Computed values

tetragonal Al4Hf2La (I4/mmm), constrained to the LaNb2Al4 lattice by HISS+SOC -> computed band-gap energy 0.00 eV
beta-Mg3As2 (P-3m1) by hybrid DFT (HSE06) -> computed smallest valence-to-conduction band gap at the same k-point 1.729 eV; vs lab value: Mg3As2 (cubic, Ia-3): band gap 2.6 eV
orthorhombic CuLaSr (Cmcm) by DFT-PBEsol -> volume 32.8 Å^3/atom
tetragonal CdAuCs2I (P4/nmm) by PET-OMat-S (machine-learned potential) -> volume 49.5 Å^3/atom
cubic SnRu (Pm-3m) by sX-LDA -> computed band-gap energy 0.00 eV
trigonal Mg2BaPAs (P3m1) by PBEsol on HSE06 bands + spin-orbit coupling -> direction-averaged μ_e at room temperature 77.02 cm²/Vs, ab-plane electron mobility μ_e at room temperature 98.78 cm²/Vs, electron mobility parallel to c at room temperature 33.51 cm²/Vs, μ_p at room temperature (isotropic average) 58.90 cm²/Vs, in-plane (ab) hole mobility at room temperature 69.69 cm²/Vs, c-axis μ_p at room temperature 37.31 cm²/Vs
trigonal Ga2Pt2LaSr (P-3m1) by hybrid DFT (HSE06) -> volume 23.5 Å^3/atom
monoclinic PbCdCu2STe3 (Cm) by rSCAN (remark: doubtful: it includes the strain energy of another functional's geometry) -> E_form -0.27 eV per atom
monoclinic In4Al3P6Bi (Cm) by HISS+SOC -> computed smallest valence-to-conduction band gap at the same k-point 1.439 eV
orthorhombic Al5Mo3 (Cmmm) by GAM -> E_form -0.17 eV per atom
La3MoO6 (R-3) by LAK (remark: not the ground state) -> magnetic moment 0.30 Bohr magnetons per atom
orthorhombic FeNbTa (Imma) by PBEsol+SOC -> electronic density of states near the Fermi level (within about 0.2 eV) 1.077 states/eV per atom
Nb3Ta2Mo2 (R-3m), on the lattice of Nb3W2Mo2 by DFT (r2SCAN) -> phonon-induced electrical resistivity parallel to the basal plane at room temperature 12.99 μΩ cm, c-axis ρ_e-ph at room temperature 14.16 μΩ cm, λ_e-ph 0.621, conduction-electron mean free path at room temperature 5.766 nm
tetragonal WTiGe (I4mm) by optB88-vdW -> volume 15.7 Å^3/atom
orthorhombic Ca5TeSe4 (Immm) by DFT (r2SCAN) -> ε(0) 11.6
NiPtCuAl (Pmmm), on the lattice of AgPtCuAl by DFT-PBEsol -> magnetic moment 0.00 Bohr magnetons per atom
TiTa3 (P4/nmm), on the lattice of TiV3 by DFT (LDA) -> electronic density of states near the Fermi level (within about 0.2 eV) 1.265 states/eV per atom
triclinic Mn2As3P5 (P1) by DFT-PBEsol -> maximum zone-centre vibrational frequency of the computational cell 472.0 cm^-1, energy of mixing ΔE_mix (reference states: MnP4 and MnAs4, both in space group P-1) 51.16 meV/atom
chalcopyrite lithium indium telluride (I-42d), (110)-plane biaxial strain: +1.6% by DFT-PBEsol -> E_strain 2.294 meV/atom, half-trace of the in-plane stress tensor (compression negative) 0.711 GPa
AgSn2 (Pnnm) by AM05 -> computed band-gap energy 0.00 eV
tetragonal RuLu2Ca (P4/mmm) by DFT (LDA) (remark: doubtful) -> average v_F 2.750 10⁵ m/s
trigonal MnLaSbO6 (P312), -3% biaxial strain in (10-10), no Poisson relaxation by optB86b-vdW+U -> magnetic moment 0.33 Bohr magnetons per atom
rhombohedral SnIn2BaO6 (R3) by BLYP (remark: doubtful: it includes the strain energy of another functional's geometry) -> E_form -1.71 eV per atom
α-tin monosulfide (Pnma), (001)-plane biaxial strain: -3% by GW (G₀W₀@r2SCAN) -> computed band-gap energy 1.29 eV; vs lab value: unstrained SnS (orthorhombic (GeS-type, Pnma)): band gap 1.09 eV (single crystal, 300 K, optical absorption)